Calculated properties

Task: estimate the r²SCAN result for Nb2Sb4O15 (space group P21).
Answer: ε_STH − ε_VBM 2.57 eV and STH binding energy 1.129 eV

Task: estimate the r²SCAN result for rhombohedral Sc₂(CN₂)₃ (scandium carbodiimide) (space group R-3c, #167).
Answer: energy separation to the next conduction band at the CBM 0.19 eV, minimum VB1–VB2 splitting over states near the VBM 0.00 eV, minimum eigenvalue of the hole effective-mass tensor 1.26 m_e, effective hole mass m_h* along the direction of largest mass 4.77 m_e, depth of the highest opposite-spin valence state below the valence band maximum 0.00 eV and energy separation between the highest and second-highest valence bands at the VBM k-point 0.07 eV

Task: estimate the r²SCAN result for SrAcIn2 (space group Fm-3m).
Answer: modulus of rigidity 17 GPa and elastic modulus 45 GPa

Task: estimate the r2SCAN+rVV10 result for monoclinic Rb₂Al₂Sb₃ (space group C2/m, #12).
Answer: modulus of rigidity 13 GPa and elastic modulus 34 GPa

Q: What does r²SCAN give for an orthorhombic NbRe(131) slab (space group Cmmm, #65)?
A: The vacuum work function is 4.0 eV.

Task: estimate the r²SCAN result for CrVO4-type iron orthovanadate.
Answer: cell volume per atom 12 Å3/atom
Measurements on it find a volume of 11.86 Å³/atom (diffraction).

Task: estimate the r²SCAN result for an orthorhombic YCu₂(010) slab (space group Imma, #74).
Answer: surface energy per unit area 1.4 J/m2

Q: What does r²SCAN give for ZrTe (space group P-6m2)?
A: The heat of formation is -1.0 eV per atom.

Q: What does a search for hops corrected in HSE06 (with a learned potential, which alone relaxed some or all structures) give for triclinic Y₅V₂O₁₂ (space group P-1, #2) (remark: here with no correction for the supercell's size)?
A: The O vacancy migration barrier for 3D diffusion (HSE06) is 1.72 eV.

Q: What does r²SCAN give for a monoclinic Y₂Co₃Si₅(001) slab (space group C2/c, #15)?
A: The surface energy per unit area is 1.6 J/m2.

Task: estimate the r²SCAN result for orthorhombic Er₇PtS₅ (space group Cmcm, #63) (remark: 4f moments left out).
Answer: net spin moment 0.0 μ_B/atom

Task: estimate the r²SCAN result for MoP (space group P-6m2).
Answer: elongation of the equilibrium morphology 1, ECS flatness 1.02, weighted surface energy γ̄ (Wulff shape) 2.20 J/m2, 5 nm particle formation energy -0.460 eV per atom, particle sphericity from the Wulff construction 0.95 and {0001} Wulff area fraction 3 %

Q: What does r²SCAN give for the (010) surface of BaCaSn2 (space group Cmcm)?
A: The vacuum work function is 2.1 eV.

Task: estimate the r2SCAN+rVV10 result for tetragonal CuSn₂Sb₃ (space group I-4m2, #119).
Answer: compression modulus 51 GPa

Task: estimate the B3LYP result for monoclinic Ba₇LuTa₁₆O₄₈ (space group Cm, #8).
Answer: heat of formation -3.3 eV per atom

Q: What does DD-RSH-CAM with spin-orbit coupling give for tetragonal Zn₂SiS₄ (space group I-4, #82)?
A: The calculated E_g^dir − E_g (DD-RSH-CAM) is 0.10 eV.